Computed values

compound & space group & system & theory & remark & result & observed \\
\hline
L12 Cu3Ag & Pm-3m & -1% biaxial strain in the (001) plane & PET-OMat-S (machine-learned potential) & - & cell volume per atom 13.2 Å3/atom & - \\
LaBiAl2O6 & R32 & - & DFT (PBE) & - & ΔEf -2.65 eV atom⁻¹ & - \\
Mg₄WSiO₈ & P3m1 & - & PET-OMat-S (machine-learned potential) & - & elastic stiffness c11 110.7 GPa; elastic stiffness c12 99.04 GPa; elastic stiffness c13 62.35 GPa; elastic stiffness c33 287.2 GPa; elastic stiffness c44 -47.32 GPa & - \\
Mn₂Fe₅Pt & Amm2 & - & DFT (PBE) & - & net magnetic moment μ 1.91 μ_B/atom & - \\
YNbO₄ & P2₁ & (100) in-plane biaxial strain of -1.6% & DFT (PBEsol) & - & strain energy 5.542 meV/atom; average in-plane stress (tensile positive) -4.396 GPa & - \\
EuCa₉Mg₅As₁₀ & Cm & - & PBE+U & - & net magnetic moment μ 0.28 μ_B/atom & - \\
CeNiAs & P6₃/mmc & - & DFT (PBEsol) & - & spin polarization around the Fermi energy 55.63 %; maximum local spin moment 0.604 Bohr magnetons & - \\
InGa₃Al₃Sb₇ & Cm & - & DFT (PBEsol) & - & electron effective mass 0.03 m_0 & - \\
CaCl2-type CaBr2 & Pnnm & +2.4% biaxial strain in the (100) plane & vdW-DF-cx & - & calculated Eg 4.44 eV & - \\
Ga₂NAs & P4̄m2 & - & DFT (PBE) & - & ρ_calc 5.579 g/cm³; average nearest-neighbor distance 2.195 Å; a-axis lattice constant 3.675 Å; lattice constant c 10.07 Å; average nearest-neighbor distance at the 4-coordinate N site 2.078 Å & - \\
Fe₂STe & - & 2D slab, +4.8% in-plane uniaxial strain perpendicular to the shortest lattice vector, other dimensions fixed & DFT (PBEsol) & doubtful & electron work function 4.38 eV & - \\
NbSeTe & P6̄m2 & ordered P6̄m2 structure with 35% unlike-atom pairs & PET-OMAD-S (machine-learned potential) & doubtful: it includes the strain energy of another functional's geometry & ΔEf -0.66 eV atom⁻¹ & - \\
simple cubic As & - & - & DFT (PBEsol) & - & density of states N(E) averaged over approximately EF ± 0.2 eV 0.407 states/eV per atom; mean Fermi velocity ⟨vF⟩ 16.54 10⁵ m/s & - \\
H₂CdSnO₄ & Pm & - & HSE06@PBE & - & calculated Eg (direct) 2.764 eV & - \\
PtCoOSe & R3m & +1.6% (0001) biaxial strain, out-of-plane dimension fixed & DFT (PBEsol) & - & average nearest-neighbor distance 2.060 Å; shortest Pt–neighbor distance in the first coordination shell 1.985 Å; maximum distance from Pt to its first-shell neighbors 1.985 Å & - \\
InAgTe₂ & P4̄2₁m & (100) in-plane biaxial strain of +1.5% & MACE-MPA-0 (machine-learned potential) & - & strain energy 1.707 meV/atom; average in-plane stress (tensile positive) 0.603 GPa & - \\
Ti₂N₂O & Cmc2₁ & - & AM05+U & - & electron effective mass 0.94 m_0 & - \\
SiO₂ & Fd3̄m & uniaxial [001] strain of +3.6% & DFT (r2SCAN) & - & cell volume per atom 17.0 Å3/atom & unstrained SiO2 (Fd-3m): volume 15.04 Å³/atom (diffraction) \\
TiSi₂N₄ & I4̄2d & - & DFT-LDA & - & cell volume per atom 10.3 Å3/atom & - \\
LuZrPtAu₃ & Cm & pressure: 4 GPa & PET-MAD-S 1.6 (machine-learned potential) & - & cell volume per atom 18.4 Å3/atom & - \\
CsLiSO4 & P63 & - & PBEsol+D3 & - & cell volume per atom 16.1 Å3/atom & CsLiSO4 (Pnma): volume 16.19 Å³/atom (diffraction) \\
In₂AlP₂As & Imm2 & - & DFT (PBEsol) & - & a-axis lattice constant 4.112 Å; unit cell dimension b 12.28 Å; lattice constant c 5.811 Å; ρ_calc 4.454 g/cm³; average nearest-neighbor distance 2.441 Å & - \\
In₃Ga₃Se₄Te₂ & - & 2D slab & DFT-LDA & - & calculated Eg (direct) 1.752 eV & - \\
BaHgF₄ & R3̄m & - & DFT (PBEsol) & - & electron effective mass 0.57 m_0 & - \\